DFT results

monoclinic potassium cyanide [Cc] / HSE12 / calculated smallest direct gap 7.738 eV
monoclinic In$_2$PAs(0 1 0) [Cm], film 8.5 angstroms in thickness / HSE12 / calculated smallest direct gap 1.936 eV
monoclinic lanthanum yttrium sulfide(0 1 0) [P2$_1$/m], film 11.9 angstroms in thickness / r2SCAN / calculated smallest direct gap 1.837 eV
tetragonal Li$_2$AgAsS$_4$ [I$\bar{4}$2m] / GAM / calculated smallest direct gap 2.167 eV
monoclinic WMoS$_2$Se$_2$ [C2/m], freestanding sheet, 3 monolayers / vdW-DF3-opt2 / calculated smallest direct gap 1.569 eV [measured: WMoS2Se2 (alloy, P63/mmc): optical gap = 1.74 eV (nanostructure, UV-Vis absorbance)]
tetragonal Hg$_2$SiS$_4$(1 0 1) [I$\bar{4}$2m], film 10.1 angstroms in thickness / LDA / calculated smallest direct gap 1.852 eV
orthorhombic MgCdS$_2$(1 0 0) [Pna2$_1$], film 7.1 angstroms in thickness / LDA / calculated smallest direct gap 2.270 eV
orthorhombic cesium lead iodide(1 1 0) [Cmcm], film 9.0 angstroms in thickness / HSE06 / calculated smallest direct gap 3.254 eV
monoclinic CaHOAt(0 1 0) [C2/m], film 8.3 angstroms in thickness / HSE06 / calculated smallest direct gap 4.256 eV
trigonal calcium nitride(11$\bar{2}$0) [P$\bar{3}$m1], film 11.5 angstroms in thickness / MVS / calculated smallest direct gap 1.353 eV [measured: bulk Ca3N2 (α, anti-bixbyite, Ia-3): band gap = 1.55 eV]
ZnP2 [Pna21] / WC / calculated smallest direct gap 1.797 eV [measured: ZnP2 (P41212): smallest direct gap = 2.46 eV (optical spectra)]
monoclinic SbSe$_2$ [C2/m], freestanding sheet, 1-layer slab / HSE06+D3 / calculated smallest direct gap 2.316 eV / hole eff. mass (directional harmonic avg.) 0.294 m_e